Compound & Space group & System & Functional & Remark & Result & lab value \\
\hline
monoclinic Cd3HgSeTe3 & Cm, No. 8 & - & HISS & - & calculated min. direct gap 1.120 eV & - \\
orthorhombic La3SnSb2(100) & Immm, No. 71 & 9.0 Å film & HSE06 & doubtful & calculated min. direct gap 0.223 eV & - \\
orthorhombic Ca2CdSb2(010) & Pnma, No. 62 & 6.9 Å film & HSE06 & - & calculated min. direct gap 0.690 eV & - \\
rhombohedral TiSnPtS6 & R3, No. 146 & two-dimensional (2D) nanosheet, 4 layers & HSEsol & doubtful: the cells may differ in a second way, such as a distortion that only some of them made, so their differences needn't come from the stated change & calculated min. direct gap 1.709 eV & - \\
monoclinic Bi3AsTe3 & P21/m, No. 11 & - & MVS & - & calculated min. direct gap 0.840 eV & - \\
HgIn2PbCl4 & C2/m & (010) surface, 6.5 Å film & HSE06 & - & calculated min. direct gap 2.599 eV & - \\
orthorhombic Mg2Cd2ZnS5(100) & Imm2, No. 44 & 6.0 Å film & PBEsol & - & calculated min. direct gap 2.051 eV & - \\
TiPtSe4 & C2/m & sheet, 2 layers & r²SCAN+D3(BJ) & - & calculated min. direct gap 0.985 eV & - \\
monoclinic AgGaTe2 (silver gallium telluride) & P21/c, No. 14 & - & SOGGA & - & calculated min. direct gap 0.407 eV & AgGaTe2 (I-42d): band gap 1.36 eV \\
rhombohedral ZnSnF6 (zinc hexafluorostannate) & R-3, No. 148 & - & sX-LDA & - & calculated min. direct gap 6.858 eV & - \\
hexagonal YFBr2 & P63/mmc, No. 194 & two-dimensional (2D) nanosheet, 1 layer & HSE12s & - & calculated min. direct gap 5.323 eV & - \\
orthorhombic RaSrCdSb2 & Cmc21, No. 36 & - & SCAN+rVV10 & - & calculated min. direct gap 0.632 eV & - \\
tetragonal CsRbBr2F2 & I4mm, No. 107 & - & optB88-vdW & - & calculated min. direct gap 2.475 eV & - \\
SrCa5S6 & C2/m & (010) surface, 12.1 Å film & HISS & - & calculated min. direct gap 3.629 eV & - \\
trigonal CaMg2P2O8(10-11) & P-3, No. 147 & 7.7 Å film & HISS & - & calculated min. direct gap 7.048 eV & - \\
tetragonal Ga3NP2(100) & I-4m2, No. 119 & 5.5 Å film & HSE06 & - & calculated min. direct gap 1.263 eV & - \\
tetragonal Ba4As2O & I4mm, No. 107 & - & N12-SX & - & calculated min. direct gap 1.222 eV & - \\
CuIrS2 & R-3m & (11-20) surface, 10.7 Å film & HSE06 & - & calculated min. direct gap 1.230 eV & - \\
monoclinic GaTaO4 (gallium tantalate) & C2/m, No. 12 & (001) face, 6.4 Å film & HSE06 & - & calculated min. direct gap 5.870 eV & - \\
monoclinic Ga2AlAs3(010) & Cc, No. 9 & 6.9 Å film & HSE06 & - & calculated min. direct gap 2.000 eV & - \\
orthorhombic CsK2Br3(010) & Immm, No. 71 & 6.9 Å film & HSE06 & - & calculated min. direct gap 5.370 eV & - \\
hexagonal MoTe2 (molybdenum ditelluride) & P-6m2, No. 187 & - & HSE06 & - & calculated min. direct gap 1.371 eV; direction-averaged hole mass m_h (harmonic mean) 1.546 m0 & MoTe2 (P63/mmc): smallest direct gap 1.03 eV (room-temperature photoluminescence) \\
tetragonal KTlSe2(101) & I4/mcm, No. 140 & 13.2 Å film & HSE12s+SOC & - & calculated min. direct gap 2.072 eV & - \\
Mg2BN2Br & - & (010)-oriented film, about 10 Å thick, with Ga for the outermost B & PBEsol & - & calculated min. direct gap 1.917 eV & - \\
monoclinic Hf3TiS2Se6 & C2/m, No. 12 & two-dimensional (2D) nanosheet, 1 layer & HSE06+D3 & - & calculated min. direct gap 1.010 eV & - \\
tetragonal Ra2GeO4(100) & I4/mmm, No. 139 & 10.1 Å film & HISS & - & calculated min. direct gap 3.218 eV & - \\
orthorhombic Rb2AgTaS4(010) & Fddd, No. 70 & 6.8 Å film & HSEsol & - & calculated min. direct gap 3.438 eV & - \\
Sr2CaO3 & P-3m1 & (10-10) surface, 12.3 Å film & r²SCAN+D4 & - & calculated min. direct gap 1.682 eV & - \\
monoclinic BiIn3Se6(010) & P21/m, No. 11 & 8.3 Å film & HSE12 & - & calculated min. direct gap 2.736 eV & - \\
Ba2SrWO6 & C2/m & (010) surface, 9.0 Å film & PBEsol & - & calculated min. direct gap 2.506 eV & - \\
rhombohedral Hg2Zn3Se3Te2(11-20) & R3m, No. 160 & 6.3 Å film & HSE12 & - & calculated min. direct gap 2.295 eV & - \\
orthorhombic SnSi2Ge3(110) & Cmc21, No. 36 & 7.9 Å film, hydrogen-capped & HSE06 & - & calculated min. direct gap 2.190 eV & - \\